Computed values

Crystal	Space group	Case	Theory	Result	lab value
KScS2	R-3m	-	r²SCAN	volume per atom 23.0 Å^3/atom	volume = 22.76 Å³/atom (292 K, diffraction)
WGeSi	Fmm2, orthorhombic	-	r²SCAN	lattice constant a 4.625 Å; cell length b 13.88 Å; c-axis length 7.980 Å; density 11.07 g cm⁻³; mean nearest-neighbour distance 2.612 Å; avg. distance from W to its 10 NNs 2.662 Å	-
Sc2Pt5Ge	Pbam	-	HSE06	formation energy per atom -1.10 eV/atom	-
Sr2SnO4	Cmce	Ti substituting for Sr, 1 in 8	HSE06	calculated maximum gap around the Fermi energy 2.908 eV; calculated energy separation between the highest filled and lowest empty states 2.908 eV	undoped Sr2SnO4 (Cmce): optical gap = 4.6 eV (roughly, at an unstated temperature, by optical absorption)